Calculated properties

1. ZrPd₂PtSi₄ (space group Pm, #6): TPSS (remark: doubtful: it includes the strain energy of another functional's geometry) formation energy -0.53 eV/atom
2. C₂H₃AuClN (space group P2₁/m, #11), at 2 GPa: M08-SO calculated smallest direct gap 6.665 eV
3. RuCo₆ (space group C2/m, #12), -0.5% biaxial strain in the (100) plane: PBEsol+DMFT calculated band gap 0.00 eV
4. MgPd₂Ag (space group P4/mmm, #123): optB88-vdW density of states within about 0.2 eV of the Fermi level 0.264 states/eV per atom, mean Fermi velocity 7.805 10⁵ m/s, shear modulus (Hill average) 37.62 GPa, Young's modulus (Hill average) 101.6 GPa, elastic constant C11 157.9 GPa, elastic constant C12 71.43 GPa
5. WMo₂Te₆ (space group C2/m, #12), -1.2% biaxial strain in the (001) plane: rVV10 volume 26.2 Å³/atom
6. Cu₄Ag₃Sn₃ (space group P3m1, #156), -3% biaxial strain in the (0001) plane: DFT-r2SCAN strain normal to the (0001) plane 3.748 %
7. Cd₃Pb₂Se₅ (space group Imm2, #44): PET-OMAD-S (machine-learned potential) formation energy -0.44 eV/atom
8. NbAgGe₂ (space group P4/nmm, #129): DFT (LDA) density of states within about 0.2 eV of the Fermi level 0.326 states/eV per atom
9. AgGaP₂Se₆ (space group P3̄1c, #163): HSE06+D3 calculated band gap 1.47 eV [measured: AgGaP2Se6 (β, trigonal): band gap 1.91 eV]
10. Ca2ScAgS4 (space group P2/m), +2.4% uniaxial strain along [100], other dimensions held: DFT-PBEsol energy relative to the unstrained cell 4.066 meV/atom, uniaxial stress, positive in tension 2.765 GPa
11. Mg₃TeSe₂ (space group Immm, #71), +2% biaxial strain in the (010) plane: DFT-HSE06 longest distance from Se to its first shell of neighbours 2.865 Å, strain normal to the (010) plane -1.154 %
12. NbZn₂Co (space group P4/mmm, #123): PBEsol+DMFT calculated band gap 0.00 eV
13. BiInCl₆ (space group R3̄, #148): DFT-r2SCAN shear modulus (Hill average) 15.60 GPa, Young's modulus (Hill average) 38.88 GPa, elastic constant C11 42.38 GPa, elastic constant C12 10.41 GPa, elastic constant C13 19.80 GPa
14. ZnCrF₆ (space group R3̄, #148): DFT-PBEsol volume 12.0 Å³/atom
15. TaAlSi (space group P3112): DFT-HSE06 volume 15.4 Å³/atom
16. silica (space group P6₃22, #182), -2% uniaxial strain along [1-100]: DFT-HSE06 mean transverse strain -0.112 %
17. Ca₂Ag₄Zn₃Ga (space group P4̄m2, #115): MACE-MPA-0 (machine-learned potential) formation energy -0.22 eV/atom
18. Ga₂B₂NP₃ (space group P3m1, #156): PET-OMat-S (machine-learned potential) volume 14.3 Å³/atom
19. MnZnCd₂In₃ (space group C2/m, #12): SOGGA magnetic moment 0.50 μB/atom
20. RbBrF (space group I4/mmm, #139): TM hole mass (harmonic mean over directions) 2.085 m_e
21. Cr₄MgGa (space group P4/nmm, #129): DFT-r2SCAN (remark: not the ground state; doubtful: the cells may be in different spin or electronic states, so their differences needn't come from the stated change) density 6.002 g/cm³, mean distance to the nearest neighbour 2.529 Å, lattice constant a 3.027 Å, lattice constant c 18.24 Å, mean distance from the Mg site to its 14 nearest neighbours 2.919 Å
22. K₂PuCl₆ (space group P3̄m1, #164): PET-OMat-S (machine-learned potential) volume 31.2 Å³/atom [measured: K2PuCl6 (C2/m): volume 31.14 Å³/atom (diffraction)]
23. SrAuSe₂ (space group C2/m, #12): DFT-PBEsol (remark: doubtful: the cells may differ in a second way, such as a distortion that only some of them made, so their differences needn't come from the stated change; without LO-TO splitting) highest zone-center phonon 203 cm-1
24. zinc metasilicate (space group Pnma, #62): rigid-ion Morse (force field) lowest optical phonon at the zone centre (negative if imaginary) 105.4 cm⁻¹
25. Ca₂MgSi₂Se₇ (space group P4̄2₁m, #113): DFT-r2SCAN electron effective mass 0.40 m_e
26. LuInS₃ (space group Cmc2₁, #36): optB88-vdW calculated band gap 1.82 eV
27. CdBi₂S₄ (space group R3̄m, #166), -0.75% uniaxial strain along [1-100]: rev-vdW-DF2 volume 24.4 Å³/atom
28. Ti₅Co₄Cu (space group P4/mmm, #123): SevenNet-0 (machine-learned potential) lowest optical phonon at the zone centre (negative if imaginary) 53.04 cm⁻¹
29. delta-AuSn, +1% biaxial strain in the (0001) plane: MVS density of states within about 0.2 eV of the Fermi level 0.320 states/eV per atom, mean Fermi velocity 12.25 10⁵ m/s
30. CrV₂WN₄ (space group P6̄m2, #187): DFT-r2SCAN lattice constant a 2.775 Å, lattice constant c 10.67 Å, density 9.185 g/cm³, mean distance to the nearest neighbour 2.074 Å, shortest distance from V to its first shell of neighbours 2.049 Å, longest distance from V to its first shell of neighbours 2.105 Å
31. ordered Al₀.₂₅In₀.₇₅S (space group Cc, #9): DFT-PBEsol hole mass (harmonic mean over directions) 0.428 m_e, energy relative to the Pm order -7.275 meV/atom
32. BaHSI (space group P6₃mc, #186): DFT-r2SCAN calculated smallest direct gap 4.343 eV